* SnSiO4 [Cmmm]: SevenNet-l3i5 (machine-learned potential) energy of formation -2.00 eV/atom
* D022 TaGa3: PBE volume 16.1 Å³/atom; vs experimental value: volume = 16.05 Å³/atom (diffraction)
* Na4I3Cl [Pm-3m]: PBEsol volume 30.7 Å³/atom
* rock-salt NaF [Fm-3m]: WC computed band gap 6.28 eV; vs experimental value: band gap = 11.0 eV